First-principles data

crystal  space group  system  method  remark  result  experimental value
WSSe  -  sheet, two layers, turned 180°, Se over a hollow  PBE+D3(BJ)  doubtful  E_vac − E_CBM 4.62 eV  -
ScBN2  P3m1  -  PBEsol  -  directional harmonic mean hole mass ⟨1/mh*⟩⁻¹ 0.974 m₀  -
Pb3CdSe4  C2/m  -  PBEsol  -  cell volume per atom 26.8 Å3/atom  -
WS2  -  sheet, two layers, turned 180°, S over W  LDA  -  ionization energy 5.50 eV  -
Ga2ScAlAs4  Pm  1 + 1 superlattice  PET-OMAD-S+D3(BJ) (machine-learned potential)  -  cell volume per atom 23.4 Å3/atom  -
Ag  -  -  PET-OMat-S (machine-learned potential)  -  cell volume per atom 17.9 Å3/atom  volume = 16.87 Å³/atom (diffraction)
ordered Zr2CSe0.5S0.5  P-3m1  2 + 2 superlattice  LDA (VWN)  doubtful: differences from other cells or methods may come from unequal k-meshes, smearings or other settings  electronic density of states near the Fermi level (within about 0.4 eV) 0.232 states/eV per atom  -
MgPtTlSi  P63mc  -  PBE  -  cell volume per atom 23.2 Å3/atom  -
ZrWN2  P-6m2  -  PBE  -  E_f -0.76 eV per atom  -
Hf2N  P4_2/mnm  -  SevenNet-l3i5 (machine-learned potential)  -  cell volume per atom 15.5 Å3/atom  -
PtSe2  -  sheet, two layers, turned 180°, Se over Se  LDA  -  E_vac − E_CBM 4.72 eV  -
Sn2ZrRuO6  R3m  -  LDA  -  magnetic moment per atom 0.20 μ_B/atom  -
3R-WSe2  -  -  GFN1-xTB (tight binding)  -  theoretical energy gap 1.32 eV  WSe2 (2H, P63/mmc): band gap = 1.3 eV (time-resolved ARPES)
ordered W0.5Mo0.5SeS  P3m1  4 + 4 superlattice  PET-OMAD-S+D3(BJ) (machine-learned potential)  -  E_f -0.84 eV per atom  -
CoRhNi2Cu2  Pmm2  1 + 1 superlattice  PBEsol  -  theoretical energy gap 0.00 eV  -
AlSb  -  -  r²SCAN  -  GH 32.49 GPa; VRH-averaged elastic modulus E 81.58 GPa; elastic stiffness constant C11 85.80 GPa; elastic stiffness constant C12 40.50 GPa; elastic stiffness constant C44 41.38 GPa  shear modulus = 31.9 GPa, Young's modulus = 79.4 GPa (zincblende, isotropic polycrystal average), C11 = 87.69 GPa (single crystal, 298 K), C12 = 44.3 GPa (300 K), C44 = 41.6 GPa (cubic ZnS structure)
AgNi2Sn  Pmm2  -  PBEsol  -  theoretical energy gap 0.00 eV  -
ordered Mg0.5Zn0.5SiS3  P1  2 + 2 superlattice  PBEsol  doubtful  directional harmonic mean hole mass ⟨1/mh*⟩⁻¹ 1.582 m₀  -
In2GaSb3  P3m1  -  PBEsol  -  theoretical energy gap 0.00 eV  -
ordered Mo0.5W0.5B4  Pmmm  1 + 1 superlattice  WC  -  electronic density of states near the Fermi level (within about 0.4 eV) 0.101 states/eV per atom  -
NbWRe2P4  Pmm2  1 + 1 superlattice  revPBE  doubtful: it includes the strain energy of another functional's geometry  E_f -0.40 eV per atom  -
ordered PtGe0.5Si0.5  Pmn2_1  -  r²SCAN  -  electronic density of states near the Fermi level (within about 0.4 eV) 0.248 states/eV per atom  -
Sb2Se2Te  -  sheet, two layers, turned 180°, Se over Te  LDA  doubtful  ionization energy 4.75 eV  -
MnFeCo2  Immm  -  LDA  -  electronic density of states near the Fermi level (within about 0.4 eV) 1.343 states/eV per atom; spin polarisation near the Fermi level -8.21 %; largest single-site spin moment (m_max) 2.377 μB  -